DFT results

## MnFe2Ni5 [C222], +1% biaxial strain in the (001) plane
PBEsol results
lattice parameter along the a axis: 4.972 Å
lattice parameter b: 7.195 Å
c: 4.925 Å
crystallographic density D_x: 8.674 g/cm3
mean nearest-neighbour distance: 2.444 Å
shortest center-to-vertex distance in the Mn coordination polyhedron: 2.462 Å

## Na3Ag2F5 [R-3m]
revPBE+D3(BJ) results
effective mass of electrons: 0.70 m_e

## Pb2ZnSe3 [P3m1]
WC results
hole effective mass m_h* harmonically averaged over directions: 0.528 m_e

## hcp cobalt
PET-OMat-S (machine-learned potential) results
cell volume per atom: 10.8 Å³ per atom
experiment: volume = 11.08 Å³/atom (diffraction)

## cubic AlLaO3, +1% uniaxial strain along [110]
GW (G0W0 from PBE) results
calculated bandgap: 4.62 eV
experiment: unstrained AlLaO3 (perovskite): band gap = 5.6 eV (d-state bandgap)

## PZT 50/50 [P4mm]
PBE results
remark: doubtful
effective mass of electrons: 1.04 m_e

## WReS2Se2 [R3m]
PBE+D3(BJ) results
E_f: -0.48 eV/atom

## TiCrC2 [R-3m]
r2SCAN results
electronic density of states near the Fermi level (within about 0.2 eV): 0.431 states/eV per atom
avg. Fermi velocity v_F: 3.167 10⁵ m/s

## HfNbTi2Si4 [Pmmm], at 10 GPa
r2SCAN results
cell volume per atom: 14.5 Å³ per atom

## Sn3SiO8 [R-3], +2.4% biaxial strain in the (0001) plane
mBJ results
calculated bandgap: 2.23 eV

## SrHfO3 [Cmcm]
MS2 results
remark: doubtful: it includes the strain energy of another functional's geometry
energy per atom referenced to the P4/mbm structure: -7.44 meV per atom

## KScSiO4 [P6_3]
SevenNet-l3i5 (machine-learned potential) results
lowest optical-branch frequency at the BZ center (negative for an imaginary mode): 25.67 cm-1

## Sc4Ga3BN8 [Pm]
PBE results
calculated bandgap: 1.92 eV

## Fe3Co2 [C2/m]
EAM (force field) results
VRH shear modulus G: 70.97 GPa
Young's modulus (Voigt–Reuss–Hill average): 188.7 GPa

## PbHgS2 [R3m]
PBE results
effective mass of electrons: 0.20 m_e

## Sn2Ge3Si7 [Cm], +1.5% uniaxial strain along [001]
GFN1-xTB (tight binding) results
energy difference ΔE with respect to the unstrained lattice: 2.058 meV per atom
uniaxial stress σ (positive in tension): 1.751 GPa